Simulation summary

monoclinic RuNaO2 (C2/m) | DFT-r2SCAN | plasmonic quality −ε1/ε2 at 633 nm: 0.00 | reflectance at 633 nm: 19 % | transmittance of daylight through a film 10 nm thick: 92 % | contrast of the reflectance between polarisations at 633 nm: 16 points | mean ε2 of the transitions between bands from 800 to 2500 nm: 8.9 | mean absorption of a small sphere in water from 700 to 1350 nm: 11.2 μm² per μm³
MoAl3B8 (Fmmm) | a learned potential, at 300 K with vibrations, on a structure that the potential relaxed and DFT didn't | volume at 300 K with vibrations by a learned potential: 8.57 Å³ per atom
CaAgAs (P-62m) | DFT-r2SCAN | volume: 21.4 Å³/atom; vs measured: volume 21.32 Å³/atom (diffraction)
rhombohedral BeY2N2S (R-3m), temperature: 300 | DFT-r2SCAN | lattice thermal conductivity in its best direction at 300 K by the Boltzmann equation in r2SCAN: 25.65 W/(m K) | mean lattice thermal conductivity with one isotope of each element at 300 K by the Boltzmann equation in r2SCAN: 24.49 W/(m K) | share of the heat-carrying phonons' scattering that is by four-phonon collisions at 300 K by the Boltzmann equation in r2SCAN: 5 % | free path beyond which half of the heat is carried at 300 K by the Boltzmann equation in r2SCAN: 67.1 nm
orthorhombic Cu2Ag2BaS3 (Cmcm) | DFT-r2SCAN | density: 5.99 g/cm³ | energy above competing phases: 27 meV/atom | cohesive energy: 3.80 eV/atom
cubic GaTlCa2 (Fm-3m) | DFT-PBEsol | logarithmic mean energy of the phonons that couple: 7.4 meV | London penetration depth without defects: 38 nm | coherence length without defects: 1276 nm | product of λ and the phonons' mean square energy: 63 meV²
cubic TaAu3Te4 (P-43m) | r2SCAN+rVV10 | volume: 30.0 Å³/atom
orthorhombic ZrNa4Te4 (Pnma) | DFT-HSE06 | calculated band gap: 2.70 eV
monoclinic Na2Ti2O4(OH)2·H2O (P2) | r2SCAN+rVV10 | volume: 9.5 Å³/atom
trigonal In3Tl3TeS2 (P31m) | r2SCAN+rVV10 | density: 7.38 g/cm³ | cohesive energy: 3.02 eV/atom
TaTe3 (P21/m), wavelength: 633, thickness: 10 | r2SCAN, for the best-conducting or the mean polarisation | energy of the lowest plasmon for the best-conducting or the mean polarisation: 18.39 eV
CaLu2Se4 (R-3m) | HSE06+D3 | net magnetic moment: 0.00 μB/atom
LiPdBe2 (Fm-3m) | linear response in PBEsol | electron-phonon coupling λ: 0.62
hexagonal InSc2N (P63/mmc) | DFT-PBEsol | volume: 16.7 Å³/atom
hexagonal SnLa2S (P63/mmc) | r2SCAN+rVV10 | net magnetic moment: 0.00 μB/atom
Li2SrSi (Pmmn) | DFT-r2SCAN | width of the hyperbolic range of photon energy: 0.02 eV | chroma C*: 7 | lightness L*: 77 | redness a*: -2 | yellowness b*: 6 | share of sunlight that a flat surface absorbs: 57 %
cubic SnTiBa2O6 (Fm-3m) | DFT-r2SCAN | highest vibration at Γ, without the longitudinal shift: 755 cm⁻¹ | strongest Raman line between 120 and 400 cm⁻¹: 127 cm⁻¹ | scattering efficiency of the strongest Raman line between 120 and 400 cm⁻¹: 20.6 10⁻⁹ per cm and steradian | scattering efficiency of all the Raman lines between 120 and 400 cm⁻¹, longitudinal ones aside: 34.5 10⁻⁹ per cm and steradian | share of the strongest Raman line between 120 and 400 cm⁻¹ in the spectrum's area: 8 %
SrZnAs2 (Imm2) | r2SCAN+rVV10 | net magnetic moment: 0.00 μB/atom
rhombohedral AuK3Te2 (R-3c) | DFT-HSE06 | calculated band gap: 2.97 eV
tetragonal IrLaC (P4/mmm) | r2SCAN+rVV10 | highest plasma frequency of any direction: 9.03 eV | difference between the highest and the lowest plasma frequency: 5.61 eV
monoclinic Bi2IBr (C2/m) | r2SCAN+rVV10 | density-of-states mass of the electrons: 0.32 mₑ | electron mass in the lightest direction: 0.12 mₑ | electron mass in the heaviest direction: 1.59 mₑ | electrons' distance to the next band at their edge: 0.77 eV | density-of-states mass of the holes: 1.14 mₑ | hole mass in the lightest direction: 0.37 mₑ
cubic PbPd2Mg (Fm-3m) | DFT-PBEsol | calculated band gap: 0.00 eV
Ac2ScAlO6 (Fm-3m) | r2SCAN, of the electrons alone, at long wavelengths | birefringence: 0.000 | refractive index: 2.110
orthorhombic Th2CaN2H4 (Imm2) | DFT-r2SCAN | net magnetic moment: 0.00 μB/atom